| crystal | space group | experimental value | theory | remark | result |
|---|---|---|---|---|---|
| Rb₂NaAuF₆ | I4/m | - | r²SCAN shifted to the HSE06 gap | - | refractive index at long wavelengths 1.54; electronic permittivity 2.37; refractive index at 589 nm 1.56; birefringence at long wavelengths 0.111; birefringence at 589 nm 0.120; Abbe number 36 |
| Bi₂Cu₂ZrO₄Se₂ | I4/mmm | - | r²SCAN shifted to the HSE06 gap | - | refractive index at long wavelengths 3.16; electronic permittivity 9.98; refractive index at 589 nm 3.88; birefringence at long wavelengths 0.002; birefringence at 589 nm 0.017; onset of direct absorption at 1 per μm 1.51 eV |
| AgBiCr₄O₁₄ | I4 | - | r²SCAN shifted to the HSE06 gap | - | refractive index at long wavelengths 2.29; electronic permittivity 5.23; refractive index at 589 nm 2.44; birefringence at long wavelengths 0.013; birefringence at 589 nm 0.002; Abbe number 11 |
| C₁₃H₁₃N₃O | Pc | - | r²SCAN+rVV10 shifted to the HSE06 gap | - | refractive index at long wavelengths 1.81; electronic permittivity 3.27; refractive index at 589 nm 1.87; birefringence at long wavelengths 0.261; birefringence at 589 nm 0.305; Abbe number 16 |
| C6H4ClIO | P21/c | - | r²SCAN+rVV10 shifted to the HSE06 gap | - | refractive index at long wavelengths 1.86; electronic permittivity 3.45; refractive index at 589 nm 1.91; birefringence at long wavelengths 0.318; birefringence at 589 nm 0.355; Abbe number 22 |
| Rb₂CeAg₂Se₄ | C2/m | - | r²SCAN+rVV10 shifted to the HSE06 gap | - | refractive index at long wavelengths 2.52; electronic permittivity 6.36; refractive index at 589 nm 2.78; birefringence at long wavelengths 0.340; birefringence at 589 nm 0.597; onset of direct absorption at 1 per μm 1.46 eV |
| Sr₂CaWO₆ | C2/m | - | r²SCAN shifted to the HSE06 gap | - | refractive index at long wavelengths 2.01; electronic permittivity 4.02; refractive index at 589 nm 2.06; birefringence at long wavelengths 0.017; birefringence at 589 nm 0.019; Abbe number 28 |
| YSc₃O₆ | Ia3̄ | - | r²SCAN shifted to the HSE06 gap | - | refractive index at long wavelengths 1.96; electronic permittivity 3.83; refractive index at 589 nm 1.99; Abbe number 41; onset of direct absorption at 1 per μm 6.10 eV; calculated onset above band gap 0.69 eV |
| lithium tetrachlorozincate | Fd3̄m | - | r²SCAN shifted to the HSE06 gap | - | refractive index at long wavelengths 1.74; electronic permittivity 3.01; refractive index at 589 nm 1.76; Abbe number 46; onset of direct absorption at 1 per μm 5.84 eV; calculated onset above band gap 0.02 eV |
| Rb₂ThRe₂N₆ | C2/m | - | r²SCAN shifted to the HSE06 gap | - | refractive index at long wavelengths 2.33; electronic permittivity 5.42; refractive index at 589 nm 2.49; birefringence at long wavelengths 0.386; birefringence at 589 nm 0.475; onset of direct absorption at 1 per μm 2.90 eV |
| AgCd2IO6 | R3 | - | r²SCAN shifted to the HSE06 gap | - | refractive index at long wavelengths 2.10; electronic permittivity 4.39; refractive index at 589 nm 2.20; birefringence at long wavelengths 0.028; birefringence at 589 nm 0.001; onset of direct absorption at 1 per μm 1.76 eV |
| Rb₂Na₄Be₂O₅ | P4₂/mnm | - | r²SCAN shifted to the HSE06 gap | - | refractive index at long wavelengths 1.63; electronic permittivity 2.66; refractive index at 589 nm 1.66; birefringence at long wavelengths 0.010; birefringence at 589 nm 0.010; Abbe number 37 |
| LiScTeSe | P3m1 | - | r²SCAN+rVV10 shifted to the HSE06 gap | - | refractive index at long wavelengths 2.62; electronic permittivity 6.84; refractive index at 589 nm 3.00; birefringence at long wavelengths 0.284; birefringence at 589 nm 0.571; onset of direct absorption at 1 per μm 2.36 eV |
| elpasolite Cs₂NaTmBr₆ | - | - | r²SCAN+rVV10 shifted to the HSE06 gap | 4f levels left out | refractive index at long wavelengths 1.76; electronic permittivity 3.10; refractive index at 589 nm 1.79; Abbe number 34; onset of direct absorption at 1 per μm 5.87 eV; calculated onset above band gap 0.19 eV |
| skutterudite cobalt triarsenide | - | electronic permittivity = 26.25 | r²SCAN shifted to the HSE06 gap | - | refractive index at long wavelengths 4.37; electronic permittivity 19.1; refractive index at 589 nm 5.51; onset of direct absorption at 1 per μm 0.71 eV; calculated onset above band gap 0.10 eV; onset of direct absorption at 10 per μm 2.02 eV |
| Li₃As₁₁ | Cm | - | r²SCAN shifted to the HSE06 gap | - | refractive index at long wavelengths 2.95; electronic permittivity 8.71; refractive index at 589 nm 3.51; birefringence at long wavelengths 0.035; birefringence at 589 nm 0.142; onset of direct absorption at 1 per μm 1.89 eV |